With r²SCAN, we obtain for CsGaTe2 in Ama2, orthorhombic (remark: doubtful: two programs disagree under PBEsol) a volume of 46.4 Å³/atom. In experiments on CsGaTe2 (C2/c), the volume is 38.40 Å³/atom (diffraction). With PET-OMat-S (machine-learned potential), we obtain for MnFePd2Ni4 in Pmm2, orthorhombic a volume of 12.4 Å³/atom. With GGA-PBEsol, we obtain for SrMnSb2 in P4/nmm a volume of 26.4 Å³/atom. Calculations on Ag5Pd5Sn2 in Pmmm, orthorhombic (Pmmm site ordering, fraction of unlike pairs = 33%) with GGA-PBEsol yield a volume of 16.4 Å³/atom. With r2SCAN+rVV10+SOC, we obtain for CCl3F3Sn in C2/m, monoclinic a volume of 22.7 Å³/atom. With GGA-PBEsol, we obtain for KAsN2 in Fd-3m, cubic a volume of 16.3 Å³/atom. Calculations on SiSe2 in Ibam (-0.75% uniaxial strain along [100]) with SevenNet-l3i5+D3(BJ) (machine-learned potential) yield a volume of 26.4 Å³/atom. When unstrained SiSe2 (Ibam) is measured, the volume is 28.25 Å³/atom (diffraction). With MACE-MPA-0 (machine-learned potential), we obtain for Heusler TiCo2Al in Fm-3m a volume of 12.4 Å³/atom. Calculations on ordered ZrPtSe2.5Te1.5 in P3m1, trigonal with rev-vdW-DF2 yield a volume of 24.8 Å³/atom. With r²SCAN, we obtain for Al6Si5 in R-3c (+2% uniaxial strain along [0001]) a volume of 19.4 Å³/atom. With DFT-LDA, we obtain for Ba3TaS6 in C2/m, monoclinic a volume of 26.8 Å³/atom. Calculations on ordered Cs0.5Rb0.5O in C2/c, monoclinic with DFT-LDA yield a volume of 21.8 Å³/atom. Calculations on YWF6 in Fm-3m, cubic (ε_biax = -0.5% in the (001) plane) with GGA-PBEsol yield a volume of 18.1 Å³/atom. With r2SCAN+rVV10, we obtain for Ni4Cu5Sn3 in P3m1, trigonal a volume of 13.1 Å³/atom. With GGA-PBEsol, we obtain for Cd2Hg3ZnS6 in Cm a volume of 24.1 Å³/atom. Calculations on WPtS2Se2 in Cm, monoclinic with r2SCAN+D3(BJ) yield a volume of 20.2 Å³/atom.